Formula & Symmetry & Case & experimental value & Theory & Result \\
\hline
InAu₃O₆ & R3̄m & temperature: 300 & - & r2SCAN+rVV10 & lattice thermal conductivity along c at 300 K by the Boltzmann equation in r2SCAN 1.79 W/(m K) \\
calcite LuBO3 & R-3c & - & - & HSE & calculated least direct gap 7.35 eV \\
Cu2ZnBSe3Cl & Pmn21 & - & - & HSE & highest vibration at Γ, without the longitudinal shift, in HSE06 756 cm⁻¹; strength of the strongest infrared line in HSE06 795 km/mol per formula unit; strength per volume of all the infrared lines in HSE06 11.73 km/mol per Å³; share of the strongest infrared line in the strength of all, in HSE06 42 %; frequency of the strongest infrared line in HSE06 695 cm⁻¹ \\
wurtzite-derived orthorhombic SnZnN₂ & Pna2₁ & (100) face & - & r²SCAN & surface energy 1.6 J/m2 \\
CrNdOSeS & C2/m & - & - & r²SCAN & shear modulus 59 GPa; Young's modulus 150 GPa \\
Ag₂Pd₂Li & P6₃/mmc & - & - & GGA-PBEsol & density 9.66 g/cm³; energy above competing phases 40 meV/atom; states at Fermi level 0.40 per eV per atom \\
MoAs₂Te₂ & P3m1 & temperature: 300 & - & r2SCAN+rVV10 & lattice thermal conductivity in its best direction at 300 K by the Boltzmann equation in r2SCAN 23.32 W/(m K); mean lattice thermal conductivity with one isotope of each element at 300 K by the Boltzmann equation in r2SCAN 16.09 W/(m K); share of the heat-carrying phonons' scattering that is by four-phonon collisions at 300 K by the Boltzmann equation in r2SCAN 10.0 %; free path beyond which half of the heat is carried at 300 K by the Boltzmann equation in r2SCAN 62.9 nm; lattice thermal conductivity along a at 300 K by the Boltzmann equation in r2SCAN 23.32 W/(m K); lattice thermal conductivity along b at 300 K by the Boltzmann equation in r2SCAN 23.32 W/(m K) \\
orthorhombic NbKO₃ & - & - & volume = 12.94 Å³/atom (diffraction) & r²SCAN & volume 13 Å³/atom \\